DFT results

1. Nb$_{3}$Hg$_{2}$B$_{4}$ (P$\bar{3}$m1, #164): DFT (r2SCAN) volume 13.0 Å³/atom
2. B$_{2}$SeS (Cm, #8): HSE06+D3 volume 14.6 Å³/atom
3. NaMgAlB26C6N20 (P312): hybrid DFT (HSE06) computed least direct gap 2.43 eV
4. Sr$_{2}$Nb$_{2}$SiO$_{7}$ (Pmc2$_{1}$, #26): DFT (r2SCAN) magnetic moment 0.00 μB/atom
5. SrCrO$_{3}$ (P4/mmm, #123): DFT (r2SCAN) formation energy -2.68 eV/atom
6. NaZnGa$_{3}$GeTe$_{4}$ (P2$_{1}$3, #198): r2SCAN+rVV10 computed band gap 1.01 eV
7. Hf$_{5}$Sn$_{2}$B$_{8}$ (P$\bar{3}$m1, #164): r2SCAN, for its lowest face surface energy 0.43 J/m², work function 4.86 eV
8. La$_{2}$ON (10$\bar{1}$4) (R$\bar{3}$m, #166): DFT (r2SCAN) surface energy 0.85 J/m2
9. Li$_{3}$Al$_{3}$SiTe$_{4}$Se$_{4}$ (P2, #3): r2SCAN+rVV10 bulk modulus 33 GPa
10. Ba4Al6O12Te (I-43m), N on O's site: the study of a defect (r2SCAN, against HSE06's band edges) defect's formation energy in mid-gap, under the growth that favours it 1.48 eV
11. Nb9Ga4C8 (R-3m): DFT (r2SCAN) bulk modulus 209 GPa
12. Ca2Nd2Mn2O9 (P21/c): hybrid DFT (HSE06) (remark: 4f moments left out) magnetic moment 0.00 μB/atom
13. bixbyite In2O3 (Ia-3): r2SCAN+rVV10 computed band gap 1.65 eV [measured: band gap = 2.7 eV (bixbyite, indirect, from optical absorption, approximate)]
14. Ba$_{3}$NiO$_{4}$ (R$\bar{3}$c, #167): DFT (r2SCAN) volume 18.4 Å³/atom
15. AgIrO$_{3}$ (F$\bar{4}$3m, #216): DFT (r2SCAN) volume 12.8 Å³/atom
16. Nd(NH$_{2}$SO$_{3}$)$_{3}$·2H$_{2}$O (11$\bar{1}$) (P$\bar{1}$, #2): r2SCAN+D4 surface energy 0.34 J/m2
17. chalcopyrite BeCN$_{2}$: the study of doping limits (r2SCAN, against HSE06's band edges) p-type doping limit above the valence-band top 0.19 eV, n-type doping limit below the conduction-band bottom 1.88 eV
18. MoTe$_{6}$O$_{6}$F$_{30}$ (P$\bar{1}$, #2), neutral Te vacancy, Te-rich: r2SCAN+rVV10 formation energy 11.96 eV
19. InAl$_{3}$P$_{4}$ (P$\bar{4}$3m, #215): r2SCANh computed band gap 2.52 eV
20. Na$_{3}$CaMg$_{5}$Al$_{3}$P$_{8}$ (P1, #1): the study of doping limits (r2SCAN, against HSE06's band edges) p-type doping limit above the valence-band top 0.88 eV, n-type doping limit below the conduction-band bottom 0.60 eV, lower doping limit 0.60 eV
21. calcium-ferrite-type CaGa$_{2}$O$_{4}$ (Pnma, #62): hybrid DFT (HSE06) volume 10.3 Å³/atom [measured: CaGa2O4 (P21/c): volume = 13.29 Å³/atom (diffraction)]
22. Sc$_{5}$Te$_{4}$Se$_{4}$ (P$\bar{1}$, #2): r2SCAN+rVV10 surface energy of the lowest termination of the easiest face 0.13 J/m², work function of the lowest termination of the easiest face 6.46 eV
23. Ag$_{2}$Ga$_{2}$SeS$_{3}$ (101) (C2, #5): DFT (r2SCAN) surface energy 0.46 J/m2
24. ZnScZr2N2 (P63/mmc), (10-11) surface: DFT (r2SCAN) surface energy 1.65 J/m2